First-principles data

## Bi₄S₃Se₃ (space group Pm, monoclinic), 2D sheet, 1 layer
PBE0@PBE results
calculated band-gap energy: 2.29 eV

## hexagonal-diamond germanium (space group P6₃/mmc, hexagonal), (112̄0) face, 16.2 Å film, hydrogen-capped
RPBE results
E_vac − E_VBM: 4.10 eV

## B20 rhodium germanide (space group P2₁3, cubic), Sb replacing Ge, 1 in 16
PBEsol results
substitutional energy: 0.84 eV

## AuCu3-type YIn3 (space group Pm-3m)
rVV10 results
remark: doubtful: it includes the strain energy of another functional's geometry
heat of formation: -0.39 eV per atom

## Pt₃Ge₂ (space group Cmcm, orthorhombic)
PBEsol results
density of states within about 0.4 eV of the Fermi energy: 0.406 states/eV per atom

## Ti₃Ag (space group P6₃/mmc, hexagonal), neutral interstitial Ti, 24-atom cell
LDA results
density of states within about 0.4 eV of the Fermi energy: 1.254 states/eV per atom

## ScGaO3 (space group R3c)
MS2 results
calculated band-gap energy: 4.15 eV

## nickel oxide (space group Fm3̄m, cubic), (001) face, 6.3 Å film
RPBE results
remark: not the ground state; doubtful: it includes the strain energy of another functional's geometry
surface formation energy: 0.59 J m-2

## CdCl2 (space group R-3m), sheet, 2 layers
PBE0@PBE results
calculated lowest direct band-gap energy E_dir: 5.806 eV
lab value: bulk CdCl2 (R-3m): band gap = 6.4 eV (single crystal, near-normal-incidence reflectance)

## HfTi₂ (space group C2/m, monoclinic)
PET-MAD-S 1.6 (machine-learned potential) results
heat of formation: 0.12 eV per atom

## Sc₂AlGaN₄ (space group Cm, monoclinic)
PBE results
calculated band-gap energy: 1.02 eV

## stishovite (silica), (110) face, 14.8 Å film
HSE06@PBE results
electron affinity χ: 3.40 eV
lab value: SiO2 (amorphous): electron affinity = 0.9 eV (298 K)

## Al2AsP (space group P3m1), (11-20) surface, 3.9 Å film
PBE results
E_vac − E_VBM: 6.00 eV

## LaLuAl₂O₆ (space group I4̄2m, tetragonal)
r2SCAN results
remark: doubtful: it includes the strain energy of another functional's geometry
heat of formation: -3.52 eV per atom

## chalcopyrite copper indium telluride, Hg replacing In, 1 in 8
MACE-MPA-0 (machine-learned potential) results
substitutional energy: 0.51 eV

## eta-MgZn₂ (space group P6₃/mmc, hexagonal), (101̄0) face, 4.5 Å film
PBEsol results
density of states within about 0.2 eV of the Fermi energy: 0.335 states/eV per atom